Simulation summary

hcp Ru (P63/mmc) was studied in DFT-LDA, where its density of states within about 0.2 eV of the Fermi level equals 0.778 states/eV per atom and its mean Fermi velocity equals 6.707 10⁵ m/s.

Within DFT (PBE), K$_{4}$LiAlF$_{8}$ (C2/m) is found to have a lattice constant a of 14.03 Å, a lattice constant b of 3.865 Å, a lattice constant c of 8.356 Å, a density of 2.633 g/cm³, a mean distance to the nearest neighbour of 2.126 Å and a β of the conventional cell of 107.6 °.

Within optB88-vdW, HgSiNBi (P3m1) is found to have a lowest optical phonon at the zone centre (negative if imaginary) of 33.27 cm⁻¹.

GaSn$_{3}$ (Fm$\bar{3}$m) (pressurized to 1.5 GPa) was studied in TPSS, where its density of states within about 0.2 eV of the Fermi level equals 0.564 states/eV per atom.

Within DFT (PBE), SrCr2As2 (I4/mmm) is found to have a volume of 20.2 Å³ per atom.

Within r2SCAN+rVV10, Sn$_{8}$SSe$_{4}$Te$_{3}$ (Pm) (cell parameters taken from Ge$_{8}$SSe$_{4}$Te$_{3}$) is found to have a density of states within about 0.4 eV of the Fermi level of 0.105 states/eV per atom.

Experiment gives unstrained MnTe (hexagonal, P63/mmc) a density of 6 g/cm³ (298 K). Experiment gives unstrained MnTe (α, NiAs type, P63/mmc) a = 4.143 Å (293 K). Within DFT (PBE), alpha-MnTe ((0001) plane strained biaxially by +1.6%) is found to have a lattice constant a of 4.165 Å, a lattice constant c of 6.356 Å, a density of 6.348 g/cm³, a mean distance to the nearest neighbour of 2.882 Å, a shortest distance from Te to its first shell of neighbours of 2.882 Å and a longest distance from Te to its first shell of neighbours of 2.882 Å.

Ta$_{2}$NbW$_{2}$C$_{5}$ (C2/m) was studied in DFT (r2SCAN), where its lattice constant a equals 10.41 Å, its lattice constant b equals 3.127 Å, its lattice constant c equals 7.665 Å, its density equals 13.46 g/cm³, its mean distance to the nearest neighbour equals 2.179 Å and its β of the conventional cell equals 119.2 °.

CoNi2Cu (R3m) was studied in EAM (force field), where its bulk modulus equals 162 GPa.

Within PBE+U, TlCrOF$_{3}$ (P2$_{1}$) is found to have a formation energy of -2.34 eV per atom.

Experimentally, CoMnP (Pnma) has a net moment of 1.01 μB/atom (from the magnetisation). Within DFT (PBEsol), CoMnP (P$\bar{6}$2m) (Amm2 starting geometry) is found to have a net magnetic moment of 0.97 μB per atom.

When BaTiO3 (P4mm) at ambient pressure is measured, the volume is 12.86 Å³/atom (diffraction). tetragonal BaTiO3 (P4mm) (at 7.5 GPa) was studied in DFT (PBEsol), where its volume equals 12.1 Å³ per atom.

Within DFT (PBEsol), La$_{2}$ScAlO$_{6}$ (P4/mmm) is found to have a shear modulus (Hill average) of 115.1 GPa, a Young's modulus (Hill average) of 287.1 GPa, an elastic constant C11 of 347.2 GPa, an elastic constant C12 of 126.3 GPa and an elastic constant C13 of 100.4 GPa.

In experiments on unstrained WSi2 (I4/mmm), the volume is 13.48 Å³/atom (diffraction). Within MACE-MPA-0 (machine-learned potential), C11b WSi$_{2}$ (-3% [100] uniaxial strain) is found to have a volume of 13.3 Å³ per atom.

Within DFT (PBEsol), Nb$_{2}$CuAl (Pmmm) ((001) plane strained biaxially by +0.5%) is found to have a density of states within about 0.2 eV of the Fermi level of 0.679 states/eV per atom, an energy relative to the unstrained cell of 0.503 meV/atom and a mean in-plane stress, positive in tension of 1.139 GPa.

As measured, BN (hexagonal layered, P63/mmc) has a smallest direct gap of 6.36 eV (film, 300 K, photocurrent excitation spectroscopy). Within HSE06@PBE, BN (Fmm2) ((010) plane strained biaxially by -1.5%) is found to have a calculated smallest direct gap of 6.022 eV.

Within PET-OMat-S (machine-learned potential), Au$_{3}$Ag$_{2}$Cu$_{2}$Al$_{2}$ (P3m1) (pressurized to 1.5 GPa) is found to have a volume of 15.7 Å³ per atom.

When ZrN (Fm-3m) is measured, the C44 is 138 GPa (rock salt), the Poisson's ratio is 0.26 and the Debye temperature is 515 K (B1, calorimetric, computed per mole of metal atoms, not per mole of all atoms, low-temperature specific heat). Within DFT (PBEsol), rock-salt ZrN (Fm$\bar{3}$m) is found to have an elastic constant C44 of 121.0 GPa, a Poisson's ratio (Hill average) of 0.253, a longitudinal speed of sound in a polycrystal of 8.078 km/s, a transverse speed of sound in a polycrystal of 4.644 km/s and an elastic Debye temperature of 674.3 K.

As measured, KNi2In9 (P6/mmm) has a volume of 23.64 Å³/atom (293 K, diffraction). KNi$_{2}$In$_{9}$ (P6/mmm) was studied in PET-OMat-S (machine-learned potential), where its volume equals 24.9 Å³ per atom.

HfZrN2 (P3m1) was studied in DFT (PBEsol), where its density of states within about 0.4 eV of the Fermi level equals 0.254 states/eV per atom.

NaSbO$_{3}$ (P4/mbm) was studied in DFT (PBEsol), where its shear modulus (Hill average) equals 102.9 GPa, its Young's modulus (Hill average) equals 250.9 GPa, its elastic constant C11 equals 237.2 GPa, its elastic constant C12 equals 110.3 GPa, its elastic constant C13 equals 65.59 GPa and its elastic constant C33 equals 396.1 GPa.

InSc$_{3}$N$_{4}$ (Pmm2) ((001) plane strained biaxially by +2%) was studied in DFT (r2SCAN), where its longest distance from Sc to its first shell of neighbours equals 2.322 Å and its strain normal to the (001) plane equals -2.322 %.

In the lab, Fe2Nb (P63/mmc) shows a formation enthalpy of -40.8 kJ/mol (C14 Laves (MgZn2 type), drop solution calorimetry). Within DFT (PBEsol), C14 Laves phase Fe$_{2}$Nb (P6$_{3}$/mmc) (remark: doubtful) is found to have a formation energy of -0.21 eV per atom.

MoSTe (R3m) ((0001) plane strained biaxially by +1.2%) was studied in vdW-DF-cx, where its energy relative to the unstrained cell equals 3.597 meV/atom and its mean in-plane stress, positive in tension equals 2.236 GPa.